Computed values

formula  space group  case  observed  functional  cell volume per atom [Å^3/atom]
Hg2MnZnS2Se2  P1  -1.5% biaxial strain in the (001) plane  -  MACE-MPA-0 (machine-learned potential)  25.2
4H-zinc sulphide  -  ε$_{biax}$ = +2.4% in the (0001) plane  unstrained ZnS (4-layer polytype, P63mc): volume = 19.81 Å³/atom (diffraction)  LDA  19.7
TaWRu4Rh2  P4/mmm  -  -  r2SCAN  14.3
cubic Tl$_{2}$SCl$_{6}$  Fm-3m, no. 225  -  -  PBEsol  24.7
Cu2HgPbS4  I-42m  at 2 GPa  -  SevenNet-0 (machine-learned potential)  22.2
InRbF2Cl2  P4/mmm, no. 123  -  -  PBEsol+D3(BJ)  23.4
tetragonal Ba$_{2}$Lu$_{2}$O$_{5}$ (barium lutetium oxide)  P4/mmm, no. 123  P = 12 GPa  -  PBEsol+D3(BJ)  15.1
cubic Rh-Sn compound RhSn$_{2}$  Fm-3m, no. 225  -  RhSn2 (I4/mcm): volume = 19.37 Å³/atom (diffraction)  LAK  22.3